With DFT (PBEsol), we obtain for Au2 Pt3 (space group P-3m1) (ε_biax = +1% in the (11-20) plane) (remark: without LO-TO splitting) a highest Γ-point phonon frequency of 157 cm-1. With DD-r2SCANH+SOC, we obtain for F2 I1 Rb1 (space group P63/mmc) (at the lattice parameters of CsIF2) a calculated energy gap of 6.13 eV. Calculations on Ca1 Cu1 Ga1 La1 (space group F-43m) with vdW-DF-C09 yield a bulk modulus B0 of 57 GPa. Calculations on Nb3 Pd1 (space group Pm-3n) with DFT (PBEsol) yield a volume of 16.9 Å³/atom. Calculations on CdMnSn (space group P4/nmm) with PBEsol+DMFT (remark: not the ground state) yield a maximum PM-phase persistent d-shell moment of 4.262 μ_B and an instantaneous d-shell moment (maximum over sites) of 4.354 μ_B. Calculations on Mg1 O1 (shear strain of +1.5% between the [001] and [110] directions) with DFT (r2SCAN) yield a calculated min. direct gap of 5.625 eV. In experiments on unstrained Mg1 O1 (rock-salt, Fm-3m), the band gap is 7.8 eV (approximate). Calculations on Cu2 Ge1 Te4 Zn1 (space group I-42m) (-4.5% [110] uniaxial strain) with DFT (r2SCAN) yield a volume of 26.7 Å³/atom. With DFT (PBEsol), we obtain for Sc2C (space group I41/amd) a DOS within ~0.2 eV of EF of 0.761 states/eV per atom, an isotropically averaged Drude plasma energy of 1.958 eV, a bare in-plane plasma frequency ωp,ab of 1.909 eV, an ωp ∥ c of 2.050 eV, an orientation-averaged ρλ product of 25.34 10⁻¹⁶ Ω m² and a bulk resistivity × MFP, basal plane of 23.23 10⁻¹⁶ Ω m². With evGW0@r2SCAN, we obtain for Ca1 F6 Ni1 (space group R-3) a calculated energy gap of 6.39 eV. Calculations on Cu1 Hf1 Pd1 Rh1 (space group Pmmm) with vdW-DF3-opt1 yield a calculated energy gap of 0.00 eV. Calculations on Al2 Ga1 La1 N4 (space group Pmm2) with PET-MAD-S 1.6 (machine-learned potential) (remark: without LO-TO splitting) yield a highest Γ-point phonon frequency of 736 cm-1. Calculations on NaBrF2 (space group P63/mmc) (-1.5% uniaxial strain along [0001]) with hybrid DFT (HSE06) yield a calculated min. direct gap of 3.277 eV. Calculations on CdMg5S5Se (space group P3m1) with r2SCAN-L yield a volume of 23.4 Å³/atom. Calculations on Mn1 V1 Zn1 (space group I4mm) with hybrid DFT (HSE06) yield a bulk modulus B0 of 174 GPa. Calculations on As1 Cu2 P1 Pt2 S4 (space group Cm) with MACE-MPA-0 (machine-learned potential) yield a volume of 17.5 Å³/atom. With PET-OMat-S (machine-learned potential), we obtain for ordered Rb0.6Na0.4I (space group Immm) a Debye temperature (elastic) of 109.2 K. With hybrid DFT (HSE06), we obtain for ordered Mg0.25Cd0.25Hg0.25Zn0.25Te (space group Pm) a formation energy per atom of -0.62 eV atom⁻¹. With vdW-DF2, we obtain for Ba1 O6 Pb1 S1 (space group P312) a volume of 15.9 Å³/atom. Calculations on Mg2 O3 Sr1 (space group P-3m1) with mBEEF yield a formation energy per atom of -2.77 eV atom⁻¹. Calculations on Al3 Rh1 S6 (space group R-3) with PBEsol+DMFT yield a maximum PM-phase persistent d-shell moment of 0.010 μ_B and an instantaneous d-shell moment (maximum over sites) of 1.153 μ_B. Calculations on K2 Na1 P1 (space group F-43m) with DFT (PBEsol) yield a hole effective mass (harmonic mean over directions) of 0.432 m₀, a G_VRH of 7.38 GPa, a Young's modulus (Voigt–Reuss–Hill average) of 19.77 GPa, an elastic stiffness coefficient c11 of 29.86 GPa and an elastic stiffness coefficient c12 of 16.06 GPa. With r2SCAN+D3(BJ)-ATM, we obtain for SrCaMgTeO6 (space group Cm) a one-third of the trace of the high-frequency dielectric tensor of 3.458 and a static refractive index n(0) averaged over directions of 1.859. With PET-OMAD-S (machine-learned potential), we obtain for Ge1 Si1 W1 (space group I4mm) (remark: without LO-TO splitting) a highest Γ-point phonon frequency of 357 cm-1. Calculations on wurtzite BeO (+1% [11-20] uniaxial strain) with DD-r2SCANH yield a calculated min. direct gap of 11.42 eV. Experimentally, unstrained BeO (wurtzite, P63mc) has a band gap of 10.6 eV.